Computed values

Q: What does PET-MAD-S 1.6 (machine-learned potential) give for Sr2GeO4 [I4/mmm] (+1% biaxial strain in the (001) plane)?
A: The elastic strain energy is 1.700 meV/atom and the average in-plane normal stress (+ tensile, − compressive) is 2.055 GPa.

Q: What does LDA give for ScGe$_{2}$TaO$_{6}$ [Amm2, #38]?
A: The electron effective mass is 0.54 m0.

Task: estimate the PET-MAD-S 1.6 (machine-learned potential) result for SiSe2 [Ibam] (remark: without LO-TO splitting).
Answer: ω$_{max}$(Γ) 486 cm-1
When SiSe2 (bulk chain structure of edge-sharing tetrahedra, Ibam) is measured, the highest zone-centre phonon is 515 cm⁻¹ (Raman).

Task: estimate the SOGGA result for NaLiO [F$\bar{4}$3m, #216].
Answer: min. optical phonon freq. at Γ (imag. as negative) 293.6 cm-1

Q: What does r2SCAN give for CaCuF$_{4}$ [P2$_{1}$/c, #14]?
A: The highest spin moment of any atom is 0.787 μB.

Task: estimate the HSE06 result for LaAgIn$_{5}$ [P4/mmm, #123].
Answer: elastic stiffness c33 90.47 GPa, elastic stiffness c44 16.07 GPa, polycrystalline Poisson's ratio ν (Hill average) 0.316, longitudinal sound velocity v$_{l}$ (polycrystalline) 3.335 km/s, transverse sound velocity v$_{t}$ of the polycrystalline aggregate 1.731 km/s and Debye temperature Θ$_{D}$ from the average sound velocity 194.7 K

Task: estimate the rev-vdW-DF2 result for RbLiHgTe$_{2}$ [Cmme, #67].
Answer: E$_{f}$ -0.75 eV atom⁻¹

Q: What does HSE06 give for Nb2Fe [P-3m1]?
A: The elastic stiffness c44 is 123.3 GPa, the polycrystalline Poisson's ratio ν (Hill average) is 0.293, the longitudinal sound velocity v$_{l}$ (polycrystalline) is 6.235 km/s, the transverse sound velocity v$_{t}$ of the polycrystalline aggregate is 3.374 km/s and the Debye temperature Θ$_{D}$ from the average sound velocity is 452.6 K.

Task: estimate the vdW-DF-cx result for SrLaAg$_{2}$Sn$_{2}$ [P$\bar{3}$m1, #164].
Answer: E$_{f}$ -0.59 eV atom⁻¹

Task: estimate the HISS result for ordered In$_{0.25}$Ga$_{0.75}$P$_{0.5}$Sb$_{0.5}$ [R3m, #160].
Answer: volume per atom 25.3 Å³/atom

Task: estimate the PBEsol result for VPd$_{3}$Au$_{2}$ [Cmmm, #65] (remark: not the ground state; without LO-TO splitting).
Answer: ω$_{max}$(Γ) 221 cm-1

Task: estimate the HISS result for Ni$_{3}$SnN [Pm$\bar{3}$m, #221] (remark: doubtful: the k-mesh, or the interpolation on it, may be too coarse).
Answer: N(E) within ~0.2 eV of E$_{F}$ 0.389 states/eV per atom

Q: What does HSE06 give for LaGa$_{2}$Ge$_{2}$ [P$\bar{3}$m1, #164]?
A: The volume per atom is 22.8 Å³/atom.

Task: estimate the PBEsol result for Zr$_{2}$N [P4$_{2}$/mnm, #136] (at the lattice parameters of Ti$_{2}$N).
Answer: N(E) within ~0.2 eV of E$_{F}$ 0.511 states/eV per atom, free-carrier plasma energy averaged over all directions 5.648 eV, ab-plane unscreened plasma frequency 5.106 eV, intraband plasma frequency ω$_{p}$ (E ∥ c) 6.600 eV, ⟨ρλ⟩ (orientational average) 8.462 10⁻¹⁶ Ω m² and product of resistivity and electron mean free path in the ab plane 10.21 10⁻¹⁶ Ω m²

Q: What does r2SCAN give for ordered Cd$_{0.5}$Zn$_{0.5}$Sn$_{0.5}$Ge$_{0.5}$O$_{2}$ [Pm, #6]?
A: The electron effective mass is 0.29 m0.

Q: What does HSE06 give for AuCu4Pd [F-43m] (remark: without LO-TO splitting)?
A: The ω$_{max}$(Γ) is 336 cm-1.